| Compound | Space group | System | Method | Remark | Result | measured |
|---|---|---|---|---|---|---|
| hexagonal Hg2Ca2CTe | P-6, No. 174 | - | r2SCAN | doubtful: it includes the strain energy of another functional's geometry | formation energy -0.06 eV per atom | - |
| orthorhombic HfSnO4 | Cmmm, No. 65 | - | HSE06@PBE | - | calculated smallest direct gap 3.925 eV | - |
| GdNi4Pb2 | I4/mcm | - | PBE+U | - | formation energy -0.10 eV per atom | - |
| orthorhombic CoRuMoNb | Pmmm, No. 47 | (001) plane strained biaxially by -1.2% | PBE | - | volume 14.3 Å³ per atom | - |
| tetragonal Pd5PtMn2 | P4/mmm, No. 123 | +1.6% biaxial strain in (110), no Poisson relaxation | PBEsol | - | density of states within about 0.2 eV of the Fermi level 1.061 states/eV per atom; spin polarisation near the Fermi level 2.45 %; largest spin moment on one atom 3.871 μB; energy relative to the unstrained cell 9.308 meV/atom; mean in-plane stress, positive in tension 6.340 GPa | - |
| cinnabar-type HgSe | - | - | PBEsol | - | bulk modulus 32 GPa | HgSe (zincblende, F-43m): bulk modulus = 51.7 GPa |
| LaSmCuO4 | I4mm | - | MACE-MPA-0 (machine-learned potential) | without LO-TO splitting | highest zone-center phonon frequency 482 cm⁻¹ | - |
| HfMoN2 | P-3m1 | - | PBE | - | volume 11.0 Å³ per atom | - |
| wurtzite MgTe | P63mc, No. 186 | (0001) plane strained biaxially by -1.2% | GW (G0W0 from PBEsol) | - | calculated band gap 3.71 eV | unstrained MgTe (β, wurtzite, P63mc): band gap = 3.49 eV (direct) |
| delta-SnAu | - | - | PBE | without LO-TO splitting | highest zone-center phonon frequency 149 cm⁻¹ | - |
| trigonal CrAuS2 | P-3m1, No. 164 | - | r2SCAN | doubtful | density of states within about 0.2 eV of the Fermi level 0.080 states/eV per atom; spin polarisation near the Fermi level 62.82 % | - |
| rhombohedral Ni2CoPtSi8 | R3m, No. 160 | external pressure of 6 GPa | LAK | - | volume 13.3 Å³ per atom | - |
| rhombohedral AlGaO3 | R-3, No. 148 | (0001) plane strained biaxially by -1.6% | PBE | without LO-TO splitting | highest zone-center phonon frequency 707 cm⁻¹ | - |
| rhombohedral Fe7Cr6Nb2Ta11 | R-3m, No. 166 | - | PBE | - | lattice constant a 4.914 Å; lattice constant c 55.03 Å | - |
| orthorhombic NiZrSi2 | Pmn21, No. 31 | (010) plane strained biaxially by -1% | PBEsol | - | calculated band gap 0.00 eV | - |
| alpha-B2O3 | P3121, No. 152 | - | PBEsol | - | volume 9.1 Å³ per atom | volume = 9.05 Å³/atom (diffraction) |
| AlN | - | - | PBE | - | shear modulus (Hill average) 121.4 GPa; Young's modulus (Hill average) 301.5 GPa; elastic constant C11 375.3 GPa; elastic constant C12 127.8 GPa; elastic constant C13 97.59 GPa | shear modulus = 130 GPa (polycrystal, ultrasonic), Young's modulus = 308 GPa (ceramic, 298 K, dense), C11 = 410.5 GPa (single crystal, 300 K), C12 = 149 GPa (wurtzite, 298 K), C13 = 100 GPa (wurtzite, 300 K) |
| W2Te3S | - | two-dimensional structure, in-plane εxx = εyy = +3% | PBEsol | - | mean distance to the nearest neighbour 2.569 Å; height between the outermost atoms 3.678 Å; shortest distance from W to its first shell of neighbours 2.408 Å; longest distance from W to its first shell of neighbours 2.749 Å | - |
| LiCaPb2 | F-43m | on the lattice of LiCaIn2 | RPBE | - | density of states within about 0.2 eV of the Fermi level 0.411 states/eV per atom; mean Fermi velocity 6.249 10⁵ m/s | - |
| trigonal HfVSSe3 | P3m1, No. 156 | - | PBE+D3(BJ) | - | density 6.551 g/cm³; mean distance to the nearest neighbour 2.540 Å; lattice constant a 3.530 Å; lattice constant c 11.71 Å; mean distance from the Hf site to its 6 nearest neighbours 2.581 Å | - |
| Ba2NiMoSe6 | Fm-3m | - | PBEsol | - | volume 23.9 Å³ per atom | - |
| cubic Mg2C | Fm-3m, No. 225 | - | PBEsol | - | density 2.526 g/cm³; mean distance to the nearest neighbour 2.348 Å; lattice constant a 5.422 Å; mean distance from the Mg site to its 4 nearest neighbours 2.348 Å | density = 2.503 g/cm³ (cubic) |
| tetragonal ZrSiO4 | I41/amd, No. 141 | (100) plane strained biaxially by -1.5% | PW91 | - | hole mass (harmonic mean over directions) 2.342 m_e | - |
| orthorhombic LaOH | Fddd, No. 70 | - | optB88-vdW | - | volume 17.6 Å³ per atom | - |
| hexagonal MoP | P63/mmc, No. 194 | initial symmetry P63/mmc | PBEsol | - | lattice constant a 3.202 Å; lattice constant c 12.73 Å; density 7.455 g/cm³; mean distance to the nearest neighbour 2.436 Å; shortest distance from Mo to another atom 2.432 Å | MoP (P-6m2): density = 7.34 g/cm³ |
| hexagonal Ir3Mo3Ge2Si | P-6, No. 174 | - | PET-OMat-S (machine-learned potential) | - | formation energy -0.20 eV per atom | - |
| Cu2Ag5In3 | Pm | at 6 GPa | PET-MAD-S 1.6 (machine-learned potential) | - | volume 17.2 Å³ per atom | - |
| tetragonal TiZrO4 | P4/nbm, No. 125 | - | r2SCAN | - | calculated smallest direct gap 3.486 eV | TiZrO4 (alloy, Pbcn): band gap = 3.65 eV (diffuse reflectance at room temperature) |
| TiSe2 | - | two-dimensional structure, in-plane εxx = εyy = +1.5% | GFN1-xTB (tight binding) | - | energy relative to the unstrained cell 2.617 meV/atom; mean in-plane stress, positive in tension 0.547 N/m | - |
| hexagonal Ni2Ge | P63/mmc, No. 194 | external pressure of 9 GPa | LDA | - | density of states within about 0.2 eV of the Fermi level 0.564 states/eV per atom | - |
| trigonal HfSiC2 | P3m1, No. 156 | ordered P3m1 structure with 12% unlike-atom pairs | PBEsol | doubtful: it includes the strain energy of another functional's geometry | energy relative to the P3m1 order with 25% unlike pairs -31.27 meV/atom | - |
| As4S3Te3 | - | two-dimensional structure | r2SCAN | - | electron affinity 4.65 eV | - |